Calculated properties

LiPtAsO$_{5}$ (space group #2) by r²SCAN -> E$_{f}$ -1.26 eV atom⁻¹
lithium niobate (LiNbO$_{3}$) (space group #29) by r²SCAN -> E$_{f}$ -2.78 eV atom⁻¹; vs observed: LiNbO3 (rhombohedral, R3c): formation enthalpy -1342 kJ/mol (powder, 298 K, oxide melt solution calorimetry with thermochemical cycle)
Cu2HfO4 (space group I41/a) by r2SCAN+U -> E$_{f}$ -2.10 eV atom⁻¹
Ag$_{2}$GeS$_{3}$ (space group #36) by r²SCAN -> E$_{f}$ -0.30 eV atom⁻¹; vs observed: formation enthalpy -198 kJ/mol (298 K, EMF)
Hf$_{3}$Al$_{4}$C$_{6}$ (space group #166) by r²SCAN -> E$_{f}$ -0.61 eV atom⁻¹
TlAsS$_{2}$ (space group #2) by r²SCAN -> E$_{f}$ -0.30 eV atom⁻¹
lithium azide (LiN$_{3}$) (space group #12) by r2SCANh -> E$_{f}$ -0.13 eV atom⁻¹; vs observed: formation enthalpy 2.6 kcal/mol (298 K)
Zr$_{13}$Tc$_{2}$ (space group #87) by r²SCAN -> E$_{f}$ -0.09 eV atom⁻¹
Hf3Ti2TaN6 (space group P-6m2) by r²SCAN -> E$_{f}$ -1.77 eV atom⁻¹
TaVCo$_{2}$Si$_{2}$ (space group #26) by r²SCAN -> E$_{f}$ -0.60 eV atom⁻¹
carbon dioxide phase V by HSE -> E$_{f}$ -0.93 eV atom⁻¹
LaBiO$_{2}$Se (space group #63) by HSE -> E$_{f}$ -2.10 eV atom⁻¹
palladium disulfide (PdS$_{2}$) (space group #15) by r2SCAN+rVV10 -> E$_{f}$ -0.32 eV atom⁻¹; vs observed: PdS2 (Pbca): formation enthalpy -18.7 kcal/mol (298 K)
SrAcGaTiO$_{6}$ (space group #129) by PBE0 -> E$_{f}$ -3.06 eV atom⁻¹
SrGeO3 (space group P-1) by r²SCAN -> E$_{f}$ -2.52 eV atom⁻¹
Cs$_{4}$Dy$_{3}$BiSe$_{2}$S$_{6}$ (space group #166) by r²SCAN -> E$_{f}$ -1.80 eV atom⁻¹